First-principles data

[PBE+U] GdNi2GaSi2 (Cmcm): formation energy per atom = -0.57 eV per atom
[DFT (PBEsol)] tetragonal sodium silver chloride NaAgCl2 (P4/mmm), +0.8% equibiaxial strain in (110): strain energy E_s = 0.496 meV/atom, average in-plane stress (tensile positive) = 0.559 GPa
[GLLB-SC] trigonal ordered ZnSe0.5S0.5 (P3m1): hole effective mass m_h* harmonically averaged over directions = 0.388 m_0
[MACE-MPA-0 (machine-learned potential)] hexagonal Sr2KAsCl2 (P-6m2): V/N = 32.2 Å³/atom
[SCAN] wurtzite AlAs (P63mc) (remark: without LO-TO splitting): highest-frequency Γ mode without LO–TO splitting = 374 cm⁻¹; vs expt.: AlAs (zinc blende, F-43m): highest zone-centre phonon 363 cm⁻¹ (Raman)
[HSE06 hybrid DFT] vacancy-ordered double perovskite SnCs2Br6: theoretical direct band gap = 2.372 eV
[DFT (PBE)] YIn2N3 (P-3m1): bulk modulus = 156 GPa
[DFT-LDA] CrTi2HfN4 (P2/m), -0.8% biaxial strain in the (001) plane: V/N = 9.3 Å³/atom
[DFT (PBE)] tetragonal barium titanium tantalum oxide Ba2TiTaO6 (P4/mmm): V/N = 13.6 Å³/atom
[DFT-LDA] bismuth telluride Bi2Te3, nanosheet (remark: without LO-TO splitting): highest-frequency Γ mode without LO–TO splitting = 154 cm⁻¹
[DFT (PBE)] Ba2TiPbO6 (Fm-3m), -1.2% biaxial strain in the (001) plane: theoretical direct band gap = 1.814 eV
[HSE06@PBE] PdTe2, sheet: CBM depth below vacuum = 3.74 eV
[DFT (PBE)] tetragonal thallium gallium phosphide TlGa2P3 (I-4m2): density ρ = 5.222 g/cm^3, average nearest-neighbour interatomic distance = 2.436 Å, a-axis lattice constant = 4.014 Å, c lattice constant = 17.24 Å, mean distance between the gallium site and the 4 closest atoms = 2.408 Å
[LDA (VWN)] tetragonal intermetallic CuCo2Pd (P4mm): theoretical band gap = 0.00 eV
[PET-OMAD-S (machine-learned potential)] orthorhombic TiSO5 (Pnma), +0.8% equibiaxial strain in (100): V/N = 13.9 Å³/atom; vs expt.: unstrained TiSO5 (Pnma): volume 12.95 Å³/atom (298 K, diffraction)
[DFT (PBE)] Li4FeCo3O8 (R-3m): total magnetic moment per atom = 0.06 μB per atom